First-principles data

| compound | symmetry | measured | functional | result |
|---|---|---|---|---|
| Th2Rh3Ge | #194 | - | r²SCAN | atomic volume 19 A^3/atom |
| pyrophanite (MnTiO3) | R-3 | density 4.605 g/cm³ (pyrophanite, X-ray density) | r2SCAN+U | mass per unit volume 4.59 g cm⁻³ |
| Pd7Ga | #187 | - | GGA-PBE | mass per unit volume 11.10 g cm⁻³; decomposition energy ΔE_d (compound minus competing phases) 42 meV/atom; cohesive energy E_c 3.79 eV per atom; DOS at E_F 1.63 per eV per atom |
| Mn2PN3 | #44 | - | r2SCAN+rVV10 | heat of formation -0.7 eV per atom |
| MgAuScS3 | #160 | - | r2SCAN+rVV10 | shear modulus G 13 GPa; E-modulus 36 GPa |
| Li2VHO2 | P-3m1 | - | r²SCAN | atomic volume 9 A^3/atom |
| MgSc2Se4 | #74 | MgSc2Se4 (Fd-3m): optical gap 2.3 eV (a weak edge, below a stronger one near 2.8 eV, at 295 K, from a Tauc plot of absorption, on a powder) | HSE | calculated electronic band gap 1.6 eV |
| Na6Fe(SO4)(OH)6 | #146 | - | r²SCAN | atomic volume 14 A^3/atom |